Relaxed structures from a DFT study of interstitial Li in Sb2S3 (Pnma)

They can include metastable forms and reference structures, such as a clean host or a free molecule. Learned potentials proposed many of the starting structures, and made any amorphous part.

A periodic cell (LiS36Sb24, charge +1), relaxed in DD-RSH-CAM:
61
Lattice="0 0 -11.2231 0 -11.4668 0 -11.522 0 0" pbc="T T T"
Sb -7.695 -10.253 -11.211
Sb -9.585 -6.91 -10.501
Sb -5.763 -6.913 -10.502
Sb -1.91 -6.853 -10.489
S -9.619 -1.471 -10.13
S -5.784 -1.476 -10.131
S -1.943 -1.484 -10.136
S -5.76 -9.153 -9.506
S -9.604 -9.15 -9.506
S -1.922 -9.098 -9.519
Sb -11.511 -2.573 -8.871
Sb -3.886 -2.576 -8.872
Sb -7.699 -2.549 -8.874
S -7.677 -6.258 -8.76
S -11.517 -6.228 -8.759
S -3.839 -6.232 -8.762
Li -1.926 -11.22 -8.508
S -7.689 -0.565 -7.324
S -3.831 -0.597 -7.332
S -0.025 -0.594 -7.334
Sb -11.502 -8.193 -7.207
Sb -7.664 -8.236 -7.231
Sb -3.828 -8.192 -7.207
S -1.917 -3.471 -6.555
S -9.617 -3.428 -6.589
S -5.745 -3.429 -6.588
S -9.574 -7.151 -5.952
S -5.753 -7.152 -5.95
S -1.903 -7.135 -5.94
Sb -9.552 -1.207 -5.559
Sb -5.821 -1.205 -5.564
Sb -1.926 -1.266 -5.49
Sb -11.503 -4.571 -4.865
Sb -3.836 -4.572 -4.864
Sb -7.669 -4.575 -4.835
S -7.705 -10.029 -4.57
S -3.864 -10.007 -4.584
S -0.022 -10.001 -4.587
S -7.683 -2.281 -3.899
S -11.518 -2.33 -3.847
S -3.844 -2.33 -3.847
Sb -9.625 -8.939 -3.327
Sb -5.78 -8.942 -3.327
Sb -1.942 -8.93 -3.331
S -9.566 -5.171 -3.11
S -5.777 -5.172 -3.11
S -1.91 -5.211 -3.123
S -9.609 -10.92 -1.774
S -5.771 -10.922 -1.773
S -1.929 -10.924 -1.802
Sb -1.902 -3.227 -1.633
Sb -9.578 -3.219 -1.524
Sb -5.747 -3.218 -1.526
S -7.686 -8.028 -1.007
S -3.842 -8.008 -1.036
S -0.006 -8.007 -1.039
S -11.508 -4.291 -0.324
S -7.66 -4.307 -0.284
S -3.815 -4.287 -0.32
Sb -11.513 -10.262 -0.11
Sb -3.881 -10.262 -0.103

A periodic cell (LiS36Sb24, charge -1), relaxed in DD-RSH-CAM with forces of up to 0.11 eV/Å left:
61
Lattice="0 0 -11.2231 0 -11.4668 0 -11.522 0 0" pbc="T T T"
Sb -9.573 -6.947 -10.485
Sb -5.747 -6.949 -10.487
Sb -1.896 -6.528 -10.549
S -5.821 -1.558 -10.162
S -9.597 -1.534 -10.157
S -1.942 -1.466 -10.224
S -9.624 -9.18 -9.488
S -5.735 -9.175 -9.476
S -1.912 -9.118 -9.536
Sb -3.839 -2.641 -8.922
Sb -0.023 -2.62 -8.921
Sb -7.72 -2.605 -8.765
S -7.678 -6.319 -8.726
S -11.512 -6.202 -8.725
S -3.82 -6.232 -8.731
Li -1.932 -11.217 -8.588
S -3.801 -0.599 -7.444
S -0.066 -0.587 -7.443
S -7.699 -0.516 -7.433
Sb -3.787 -8.239 -7.256
Sb -7.659 -8.3 -7.203
Sb -0.003 -8.213 -7.248
S -9.685 -3.39 -6.725
S -5.705 -3.388 -6.724
S -1.913 -3.495 -6.543
S -9.575 -7.212 -5.953
S -5.731 -7.224 -5.962
S -1.898 -7.175 -5.937
Sb -9.57 -1.181 -5.665
Sb -5.791 -1.181 -5.665
Sb -1.929 -1.265 -5.541
Sb -7.675 -4.612 -4.844
Sb -11.514 -4.511 -4.797
Sb -3.896 -4.526 -4.785
S -7.7 -10.047 -4.588
S -3.857 -10.031 -4.557
S -0.027 -10.025 -4.55
S -7.691 -2.219 -4.153
S -11.498 -2.246 -3.897
S -3.893 -2.24 -3.923
Sb -9.625 -8.958 -3.318
Sb -5.775 -8.959 -3.332
Sb -1.941 -8.928 -3.301
S -1.941 -5.196 -3.131
S -9.458 -5.044 -3.107
S -5.89 -5.043 -3.116
S -9.579 -10.945 -1.773
S -5.779 -10.936 -1.769
S -1.93 -10.904 -1.768
Sb -1.902 -3.312 -1.42
Sb -9.191 -3.043 -1.38
Sb -6.173 -3.008 -1.3
S -11.487 -8.003 -1.069
S -3.862 -7.985 -1.058
S -7.673 -8.05 -0.977
S -0.116 -4.441 -0.208
Sb -7.693 -10.333 -0.077
S -7.694 -4.515 -0.071
S -3.618 -4.446 -0.109
Sb -3.813 -10.199 -0.035
Sb -0.04 -10.198 -0.022
